DFT results

As measured, unstrained SiC (3-layer polytype, F-43m) has a highest zone-centre phonon of 795 cm⁻¹ (Raman). According to non-SCC DFTB (tight binding), 2H-SiC (ε_[0001] = -1.5%, uniaxial) (remark: without LO-TO splitting) has a top zone-centre optical mode of 861 1/cm.

Measurements on unstrained GeSe (Pnma) find a volume of 22.57 Å³/atom (diffraction). According to rVV10, α-GeSe (#62) ((100) biaxial strain, ε = +1%) has a volume of 25.4 Å3/atom.

At the PET-OMat-S (machine-learned potential) level, orthorhombic Sc1 Si2 V1 (#31) shows a formation energy from the elements of -0.58 eV per atom.

Experiment gives Ga0.2Al0.8Sb (alloy, F-43m) a band gap of 1.49 eV (300 K, cast ingot, p-type 8.6e17 to 2.8e18 cm-3, optical). According to hybrid DFT (HSE06), rhombohedral ordered Ga0.2Al0.8Sb (#160) has a computed minimum direct energy gap of 1.385 eV.